First-principles data

AlBiGaSb, thin film exposing the (11$\bar{2}$0) face, thickness: approx. 9 Å, indexing: ordered cell, substitution: P for outermost Bi by HSE06@PBE → computed direct gap E$_{g}$,dir 1.072 eV
(010)-oriented β-silver telluride surface in P2$_{1}$/c, #14, 6.6 Å thick film by LDA → computed direct gap E$_{g}$,dir 0.492 eV
(110)-oriented zincblende gallium nitride surface in F$\bar{4}$3m, #216, 6.4 Å thick film by PBE → computed direct gap E$_{g}$,dir 1.704 eV [measured: bulk GaN (zincblende, F-43m): band gap 3.28 eV (0 K)]
trigonal SSeZr in P$\bar{3}$m1, #164 by rev-vdW-DF2 → computed direct gap E$_{g}$,dir 1.182 eV
moganite (silica), (001) facet, 10.3 Å thick film by PBE0@PBE → computed direct gap E$_{g}$,dir 4.737 eV [measured: bulk SiO2 (P42/mnm): optical gap 8.75 eV (single crystal, 290 K, optical absorption threshold)]
tetragonal HfTiO$_{4}$ (hafnium titanate) in I$\bar{4}$m2, #119, (100) facet, 3.9 Å thick film by HSE03 → computed direct gap E$_{g}$,dir 5.324 eV
trigonal ZnSiN$_{2}$ (zinc silicon nitride) in P3m1, #156, (11$\bar{2}$0) facet, 9.2 Å thick film by PBE → computed direct gap E$_{g}$,dir 1.021 eV
NaMgAs in P4/nmm, (001) surface, 21.6 Å film by PBE → computed direct gap E$_{g}$,dir 0.986 eV
hexagonal Ga$_{2}$SSe in P6$_{3}$mc, #186, atomically thin sheet, 2 ML by HSE06@PBE → computed direct gap E$_{g}$,dir 2.669 eV
AlAs (aluminum arsenide), (110) facet, 10.1 Å thick film by LDA → computed direct gap E$_{g}$,dir 1.265 eV [measured: bulk AlAs (F-43m): smallest direct gap 3.0 eV (298 K)]
orthorhombic Si$_{2}$Sn in Imm2, #44 by HSE06@PBE → computed direct gap E$_{g}$,dir 1.214 eV
tetragonal Mg$_{2}$N$_{4}$SiSn in I$\bar{4}$, #82 by PBEsol → computed direct gap E$_{g}$,dir 2.269 eV
rhombohedral B$_{2}$Hg$_{3}$O$_{6}$ in R$\bar{3}$c, #167, atomically thin sheet, 2 ML by HSE06@PBE → computed direct gap E$_{g}$,dir 4.625 eV
monoclinic SSb$_{4}$SeTe$_{4}$ in Cm, #8 by PBE+D3(BJ) → computed direct gap E$_{g}$,dir 0.257 eV
NaCl (sodium chloride), (110) facet, 18.1 Å thick film by PBE0@PBE → computed direct gap E$_{g}$,dir 6.381 eV [measured: bulk NaCl (rock-salt, Fm-3m): band gap 8.5 eV (approximate)]
(100)-oriented orthorhombic lanthanum lutetium oxide surface, 9.0 Å thick film by PBE+D3(BJ) → computed direct gap E$_{g}$,dir 3.005 eV [measured: LaLuO3 (Pnma): optical gap 5.6 eV (at an unstated temperature, on a single crystal)]
(001)-oriented monoclinic Al$_{2}$Ge$_{2}$O$_{7}$ surface in C2/c, #15, 9.1 Å thick film by PBE0@PBE → computed direct gap E$_{g}$,dir 6.150 eV
MgO (magnesium oxide) by HSE06 → computed direct gap E$_{g}$,dir 6.202 eV [measured: band gap 8.0 eV (rock-salt, approximate value)]
alpha-molybdenum(VI) oxide, atomically thin sheet, 2 ML by rev-vdW-DF2 → computed direct gap E$_{g}$,dir 2.557 eV [measured: MoO3 (orthorhombic alpha-MoO3, Pnma): smallest direct gap 3.2 eV (nanostructure, diffuse reflectance spectroscopy)]
(100)-oriented tetragonal Al$_{5}$AsP$_{4}$ surface in I$\bar{4}$, #82, 4.4 Å thick film by LDA → computed direct gap E$_{g}$,dir 0.959 eV
MgPbO3 in R3c, (11-20) surface, 5.4 Å film by HSE06 → computed direct gap E$_{g}$,dir 2.086 eV
3R-WS2 in R3m, sheet, 2 layers by LDA+SOC → computed direct gap E$_{g}$,dir 1.528 eV [measured: bulk WS2 (3R, R3m): smallest direct gap 2.06 eV (77 K, A exciton transition energy, exciton binding not added)]
GeSi2 in C2/m, (001) surface, 4.5 Å film, hydrogen-capped by PBE → computed direct gap E$_{g}$,dir 1.860 eV
monoclinic InN$_{2}$Sc in C2/m, #12 by LDA → computed direct gap E$_{g}$,dir 1.389 eV